Simulation summary

Crystal  Symmetry  System  Method  Remark  Result  measured
SrBi2O6  P-31m  -  DFT (LDA)  -  E_form -1.62 eV per atom  -
BaCaCu2Ga2  P-3m1  -  r2SCAN+D3(BJ)+SOC  -  mean density of states in a window of roughly ±0.2 eV centred on EF 0.771 states/eV per atom  -
Ti3Co2Cu  #123  biaxial ε∥ = -3%, (001) plane  r2SCAN+SOC  -  net magnetic moment μ 0.16 μB per atom  -
AlInGa4PAs5  #25  -  AM05  -  E_form -0.32 eV per atom  -
Hf2SnS4Se2  #164  under +1.8% shear between [0001] and [1-100]  rVV10  -  lowest q = 0 optical phonon frequency ν_opt (minus sign if imaginary) 15.13 1/cm  -
3R graphite (carbon)  -  biaxial ε∥ = -1.2%, (0001) plane  r2SCAN+rVV10  -  volume per atom 8.5 Å³ per atom  unstrained C (R-3m): volume 8.74 Å³/atom (diffraction)
YSn3As4  Pm-3m  -  DFT-r2SCAN  doubtful  mean density of states in a window of roughly ±0.4 eV centred on EF 0.290 states/eV per atom  -
Ti2WPt  #225  -  PET-OMat-S (machine-learned potential)  -  bulk modulus B 196 GPa  -